BiSbSe<sub>2</sub>Te [R3m, rhombohedral], +1.5% biaxial strain in (0001), no Poisson relaxation by LDA → calculated E<sub>g</sub> (direct) 0.205 eV [observed: unstrained BiSbSe2Te (tetradymite solid solution, R-3m): band gap 0.3 eV (77 K, scanning tunneling spectroscopy)]
ordered ZrSnS<sub>3.5</sub>Se<sub>0.5</sub> [P3m1, trigonal] by PET-OMat-S+D3(BJ) (machine-learned potential) → atomic volume 22.7 Å^3/atom